Computed values

1. intermetallic Mg3La3AuIn2 in P-62m, no. 189: PBEsol elastic stiffness constant C33 77.92 GPa, elastic stiffness constant C44 39.15 GPa, Hill-averaged Poisson ratio 0.308, vL (polycrystal) 3.599 km/s, transverse acoustic velocity vT in polycrystalline form 1.895 km/s, Debye temperature (elastic) 211.4 K
2. intermetallic Zr2InGa2 in P4/mbm, no. 127: PBEsol elastic stiffness constant C33 172.8 GPa, elastic stiffness constant C44 104.6 GPa, Hill-averaged Poisson ratio 0.241
3. intermetallic YNiAl5 in P4/mmm, no. 123: PBEsol elastic stiffness constant C33 213.1 GPa, elastic stiffness constant C44 56.67 GPa, Hill-averaged Poisson ratio 0.209
4. Rb2NbCl4Br2 in I4/mmm: vdW-DF-cx elastic stiffness constant C33 29.63 GPa, elastic stiffness constant C44 13.86 GPa, Hill-averaged Poisson ratio 0.264, vL (polycrystal) 2.998 km/s, transverse acoustic velocity vT in polycrystalline form 1.698 km/s, Debye temperature (elastic) 185.0 K
5. intermetallic RuPtNiAl3 in P4mm, no. 99: PBEsol elastic stiffness constant C33 350.6 GPa, elastic stiffness constant C44 107.2 GPa, Hill-averaged Poisson ratio 0.298, vL (polycrystal) 5.894 km/s, transverse acoustic velocity vT in polycrystalline form 3.163 km/s, Debye temperature (elastic) 446.5 K
6. ordered Ta0.2Nb0.8 in I4/m, no. 87: PBEsol elastic stiffness constant C33 272.0 GPa, elastic stiffness constant C44 28.86 GPa, Hill-averaged Poisson ratio 0.400, vL (polycrystal) 4.796 km/s, transverse acoustic velocity vT in polycrystalline form 1.958 km/s, Debye temperature (elastic) 254.0 K [lab value: Ta0.2Nb0.8 (alloy, Im-3m): Debye temperature 257 K (calorimetric, low-temperature specific heat)]
7. intermetallic Ru2CoAl3 in P4/nmm, no. 129: PBEsol elastic stiffness constant C33 341.2 GPa, elastic stiffness constant C44 132.4 GPa, Hill-averaged Poisson ratio 0.267, vL (polycrystal) 6.953 km/s, transverse acoustic velocity vT in polycrystalline form 3.918 km/s, Debye temperature (elastic) 557.7 K
8. Sc3CuAl2 in P4/mmm: HSE12s elastic stiffness constant C33 108.7 GPa, elastic stiffness constant C44 81.49 GPa, Hill-averaged Poisson ratio 0.241, vL (polycrystal) 6.409 km/s, transverse acoustic velocity vT in polycrystalline form 3.746 km/s, Debye temperature (elastic) 464.8 K
9. intermetallic Sc2Co3Ga in P63/mmc, no. 194: r2SCAN (remark: doubtful: the cells may be in different spin or electronic states, so their differences needn't come from the stated change) elastic stiffness constant C33 260.0 GPa, elastic stiffness constant C44 44.14 GPa
10. Rb2K4SbBi in P-6m2, no. 187: BEEF-vdW elastic stiffness constant C33 23.47 GPa, elastic stiffness constant C44 3.09 GPa, Hill-averaged Poisson ratio 0.314
11. W2Mo4C5Si in P3m1: HSE06 elastic stiffness constant C33 776.9 GPa, elastic stiffness constant C44 277.3 GPa, Hill-averaged Poisson ratio 0.240
12. copper zinc bromide (Cu2ZnBr4) in P-42m, no. 111: PBEsol elastic stiffness constant C33 37.04 GPa, elastic stiffness constant C44 18.64 GPa, Hill-averaged Poisson ratio 0.317, vL (polycrystal) 2.963 km/s, transverse acoustic velocity vT in polycrystalline form 1.534 km/s, Debye temperature (elastic) 176.1 K
13. KCuH2 in I-42d: LDA elastic stiffness constant C33 63.69 GPa, elastic stiffness constant C44 17.23 GPa, Hill-averaged Poisson ratio 0.314, vL (polycrystal) 4.572 km/s, transverse acoustic velocity vT in polycrystalline form 2.382 km/s, Debye temperature (elastic) 345.5 K
14. Nb4C2SiGe in P-6m2, no. 187: PBEsol elastic stiffness constant C33 296.5 GPa, elastic stiffness constant C44 181.8 GPa, Hill-averaged Poisson ratio 0.287, vL (polycrystal) 6.885 km/s, transverse acoustic velocity vT in polycrystalline form 3.761 km/s, Debye temperature (elastic) 520.0 K
15. V3WB8 in P6/mmm: PBEsol elastic stiffness constant C33 497.6 GPa, elastic stiffness constant C44 213.5 GPa, frequency of the highest optical mode at Γ in the computed cell 943.8 cm^-1, mixing enthalpy with respect to P6/mmm VB2 and P6/mmm WB2 -10.55 meV per atom, Hill-averaged Poisson ratio 0.208, vL (polycrystal) 9.117 km/s
16. calcium manganese nickel phosphide (CaMnNiP2) in I-4m2, no. 119: r2SCAN (remark: doubtful: it relaxed to a cell whose proportions differ from the given one's by over 8%) elastic stiffness constant C33 81.70 GPa, elastic stiffness constant C44 36.71 GPa, Hill-averaged Poisson ratio 0.255, vL (polycrystal) 5.888 km/s, transverse acoustic velocity vT in polycrystalline form 3.378 km/s, Debye temperature (elastic) 449.2 K
17. intermetallic Ca4Mg in I4/m, no. 87: PBEsol elastic stiffness constant C33 30.12 GPa, elastic stiffness constant C44 17.62 GPa, Hill-averaged Poisson ratio 0.336, vL (polycrystal) 4.271 km/s, transverse acoustic velocity vT in polycrystalline form 2.124 km/s, Debye temperature (elastic) 213.4 K
18. SrCa2Mg2Ga2 in R-3m: PBEsol elastic stiffness constant C33 39.57 GPa, elastic stiffness constant C44 24.70 GPa, Hill-averaged Poisson ratio 0.199, vL (polycrystal) 4.479 km/s, transverse acoustic velocity vT in polycrystalline form 2.747 km/s, Debye temperature (elastic) 299.0 K
19. Sc3Rh4Zn in R-3m: PBEsol elastic stiffness constant C33 255.5 GPa, elastic stiffness constant C44 64.06 GPa, Hill-averaged Poisson ratio 0.321, vL (polycrystal) 5.481 km/s, transverse acoustic velocity vT in polycrystalline form 2.815 km/s, Debye temperature (elastic) 378.1 K
20. intermetallic CaZn3Al in I4mm, no. 107: PBEsol elastic stiffness constant C33 104.5 GPa, elastic stiffness constant C44 41.59 GPa, Hill-averaged Poisson ratio 0.294, vL (polycrystal) 4.949 km/s, transverse acoustic velocity vT in polycrystalline form 2.672 km/s, Debye temperature (elastic) 335.9 K
21. La3Cu2Zn in P4/mmm: PBEsol elastic stiffness constant C33 71.08 GPa, elastic stiffness constant C44 26.74 GPa, Hill-averaged Poisson ratio 0.341, vL (polycrystal) 3.450 km/s, transverse acoustic velocity vT in polycrystalline form 1.695 km/s, Debye temperature (elastic) 197.0 K
22. intermetallic SrPtZn in P-62m, no. 189: LDA elastic stiffness constant C33 141.3 GPa, elastic stiffness constant C44 51.55 GPa, Hill-averaged Poisson ratio 0.313, vL (polycrystal) 3.668 km/s, transverse acoustic velocity vT in polycrystalline form 1.915 km/s, Debye temperature (elastic) 233.1 K
23. Sc3PdAl3Si2 in P-62m: PBEsol elastic stiffness constant C33 200.9 GPa, elastic stiffness constant C44 99.71 GPa, Hill-averaged Poisson ratio 0.231, vL (polycrystal) 7.188 km/s, transverse acoustic velocity vT in polycrystalline form 4.250 km/s, Debye temperature (elastic) 547.5 K
24. intermetallic Pd6AgBi in P4/mmm, no. 123: PBEsol elastic stiffness constant C33 196.8 GPa, elastic stiffness constant C44 59.64 GPa, Hill-averaged Poisson ratio 0.397, vL (polycrystal) 4.167 km/s, transverse acoustic velocity vT in polycrystalline form 1.726 km/s, Debye temperature (elastic) 231.3 K